First-principles data

Within DFT-LDA, moncheite (platinum ditelluride) ((10-10) in-plane biaxial strain of -1%) is found to have a DOS near E<sub>F</sub> (about ±0.2 eV) of 0.437 states/eV per atom.

LaH<sub>2</sub>F (space group P6/mmm) (uniaxial strain ε = +1.6% along [11-20]) was studied in GGA-PBEsol, where its strain energy E<sub>s</sub> equals 1.144 meV per atom and its tension-positive uniaxial stress equals 1.543 GPa.

Within GGA-PBEsol, LiMg<sub>14</sub>Ti (space group Amm2) is found to have a DOS near E<sub>F</sub> (about ±0.4 eV) of 0.567 states/eV per atom, a spin polarization around the Fermi energy of 3.79 % and a maximum site-projected spin moment of 0.650 Bohr magnetons.

Within PET-OMat-S (machine-learned potential), Ni2Zn2SbAs (space group P4mm) (remark: without LO-TO splitting) is found to have a top zone-centre optical mode of 222 cm-1.

Within DFT-LDA, InGa<sub>5</sub>As<sub>5</sub>Sb (space group P3m1) (at the lattice parameters of InGa<sub>5</sub>P<sub>5</sub>Sb) is found to have a mean nearest-neighbour distance of 2.388 angstrom and a mean distance d<sub>avg</sub> of the 4 nearest atoms from the As site of 2.405 angstrom.

Experiment gives unstrained InSe (phase not stated) a density of 5.55 g/cm³. Within PBE+D3(BJ), monoclinic InSe (space group C2/m) (+3.6% biaxial strain in the (001) plane) is found to have a unit-cell edge length a of 12.32 angstrom, a b-axis length of 4.290 angstrom, a unit cell dimension c of 4.219 angstrom, a volumetric mass density of 6.200 g/cm^3, a mean nearest-neighbour distance of 2.702 angstrom and a shortest In–neighbor distance in the first coordination shell of 2.702 angstrom.

Mn<sub>2</sub>Ni<sub>4</sub>ZnGe (space group C2/m) (uniaxial [001] strain of +2.4%, laterally clamped) was studied in MACE-MPA-0 (machine-learned potential), where its strain energy E<sub>s</sub> equals 4.518 meV per atom and its tension-positive uniaxial stress equals 4.883 GPa.

Within SevenNet-l3i5 (machine-learned potential), LuScTi<sub>2</sub>O<sub>7</sub> (space group C2/c) is found to have a formation enthalpy of -3.34 eV/atom.

In the lab, MgCu2 (Fd-3m) shows a volume of 14.42 Å³/atom (diffraction). cubic Laves phase MgCu<sub>2</sub> was studied in r²SCAN, where its volume per atom equals 14.0 Å3/atom.

PtCu5Al2 (space group R-3m) (at 2 GPa) was studied in GGA-PBE, where its theoretical energy band gap equals 0.00 eV.

Within r²SCAN, La<sub>2</sub>Y<sub>2</sub>N<sub>3</sub>F<sub>3</sub> (space group Pm) is found to have a formation enthalpy of -2.82 eV/atom.

beta-Zn2V2O7 (space group C2/m) was studied in GGA-PBE, where its theoretical energy band gap equals 2.23 eV.